DFT results

## ZnMn₃O₄ [No. 166]
MACE-MPA-0 (machine-learned potential) results
atomic volume: 11.4 Å³/atom

## GaInZn₂O₅ [No. 194], +1.5% (0001) biaxial strain
SevenNet-l3i5 (machine-learned potential) results
atomic volume: 12.5 Å³/atom

## MnB₂ (manganese diboride) [No. 191]
PBE results
remark: not the ground state
atomic volume: 7.5 Å³/atom
measured: volume = 7.92 Å³/atom (diffraction)

## NbTaLiNaO₆ [No. 146], uniaxial [11̄00] strain of +0.5%
PBE results
atomic volume: 11.7 Å³/atom

## tetragonal strontium titanium oxide
LDA results
atomic volume: 11.5 Å³/atom
measured: volume = 11.84 Å³/atom (diffraction)

## In₂CaSiGe [No. 107]
SevenNet-0 (machine-learned potential) results
atomic volume: 25.0 Å³/atom

## HgAc₄CdGe₂ [No. 166]
PBEsol results
atomic volume: 29.9 Å³/atom

## Nb₅TaN₆ [No. 25], -0.5% (100) biaxial strain
PBEsol results
atomic volume: 10.5 Å³/atom

## Al₂TaTi [No. 10]
r2SCAN+rVV10 results
atomic volume: 16.7 Å³/atom

## Cu6Ir3Pt [P-6m2], at 6 GPa
SevenNet-0 (machine-learned potential) results
atomic volume: 13.1 Å³/atom

## PbRbI₂Br [No. 47], P = 2 GPa
PBEsol results
atomic volume: 39.0 Å³/atom

## Ti₂GaCuO₆ [No. 146], uniaxial [11̄00] strain of -0.8%
SevenNet-0 (machine-learned potential) results
atomic volume: 10.5 Å³/atom

## Mn₄LiNaS₈ [No. 216]
MACE-MPA-0 (machine-learned potential) results
atomic volume: 18.4 Å³/atom

## zinc-blende gallium monophosphide [No. 216]
PBE results
atomic volume: 21.3 Å³/atom
measured: volume = 20.24 Å³/atom (diffraction)

## Zr₃HfO₈ [No. 38], +1% (010) biaxial strain
PBEsol results
atomic volume: 11.2 Å³/atom

## Sb3Al2N2P3 [R3m], at 2.5 GPa
PBEsol results
atomic volume: 19.5 Å³/atom

## Al₃YN₄ [No. 65]
r²SCAN results
atomic volume: 10.0 Å³/atom

## Ta2CuNiAl8 [P4/mmm]
SevenNet-l3i5 (machine-learned potential) results
atomic volume: 18.4 Å³/atom

## ReWSe₄ [No. 11], P = 6 GPa
r2SCAN+rVV10 results
atomic volume: 19.1 Å³/atom

## Y₂Sc₃N₅ [No. 12]
LDA results
atomic volume: 12.1 Å³/atom

## berlinite aluminum orthophosphate, +2% (0001) biaxial strain
PET-MAD-S 1.6+D3(BJ) (machine-learned potential) results
atomic volume: 13.1 Å³/atom
measured: unstrained AlPO4 (P3121): volume = 12.89 Å³/atom (diffraction)

## Hg₂SeTe [No. 115], uniaxial [001] strain of -3%
MACE-MPA-0 (machine-learned potential) results
atomic volume: 33.8 Å³/atom

## Sn₂LaKO₆ [No. 123]
PBE results
atomic volume: 14.1 Å³/atom

## HgTi3 [Pm-3m]
SCAN results
atomic volume: 17.1 Å³/atom
measured: volume = 18.07 Å³/atom (diffraction)